- Rb2AcYTe2S2 [P2/m]: r²SCAN volume 36.1 Å³/atom
- Ti6GaSn2 [P-62m]: r2SCAN+SOC volume 18.1 Å³/atom
- ordered Mo0.5W0.5S2 [P-6m2]: GFN1-xTB (tight binding) (remark: doubtful: it relaxed to a cell whose proportions differ from the given one's by over 8%) volume 17.3 Å³/atom
- Pt5Al3 [Cmmm]: PET-OMAD-S (machine-learned potential) volume 14.4 Å³/atom
- HfMo3C4 [Cmmm]: r2SCAN+D3(BJ) volume 10.7 Å³/atom
- CoPt2Ni [C2/m]: HSE volume 13.7 Å³/atom
- TiRh3 [Pm-3m], +1.5% uniaxial strain along [001]: r²SCAN volume 14.0 Å³/atom [measured: unstrained TiRh3 (Pm-3m): volume 13.96 Å³/atom (diffraction)]
- Rh2ZnIn [P4/mmm]: HSE volume 14.8 Å³/atom
- Rb2AuBr [P4/mmm]: PET-OMat-S (machine-learned potential) volume 37.2 Å³/atom
- ordered Sn0.3Si0.7 [I-4m2], -0.5% biaxial strain in the (001) plane: MS1 volume 23.8 Å³/atom
- Sn3S2Se4 [P3m1], -0.5% uniaxial strain along [0001]: HSE06+D3(BJ) volume 23.6 Å³/atom
- Be3Cd2Zn2S7 [R3m]: r²SCAN volume 18.8 Å³/atom
- Mg2CdSe2Te [Cmc21], -2% uniaxial strain along [100]: r²SCAN volume 29.0 Å³/atom
- Mo2RuRh3Si2 [I4mm], -2.4% uniaxial strain along [110]: r²SCAN volume 13.3 Å³/atom
- FeTaO4 [I-4m2], -3.6% biaxial strain in the (001) plane: r2SCAN+rVV10 volume 12.0 Å³/atom
- delafossite CuGaO2 [R-3m], +0.5% biaxial strain in the (10-10) plane: HSE volume 11.1 Å³/atom [measured: unstrained CuGaO2 (R-3m): volume 11.32 Å³/atom (diffraction)]
- Ta2P3 [P-6m2]: r2SCAN+SOC volume 16.9 Å³/atom
- Cs4Au2PAs [Amm2]: MS1 volume 37.4 Å³/atom
- Ca2Au2Ag2SiGe3 [C2]: PET-MAD-S 1.6 (machine-learned potential) volume 19.9 Å³/atom
- TiCu2Sb [P4/mmm]: PET-OMAD-S (machine-learned potential) volume 15.0 Å³/atom
- LiAgMgSiSe3Te [P1]: r2SCAN+SOC volume 25.7 Å³/atom
- ordered Ga0.2Al0.8P0.2As0.8 [Imm2], at 1.5 GPa: optB86b-vdW volume 22.2 Å³/atom
- HgSnSe [Cmme], at 6 GPa: OFR2 volume 23.3 Å³/atom
- SiSbTe3 [R-3]: rVV10 volume 33.3 Å³/atom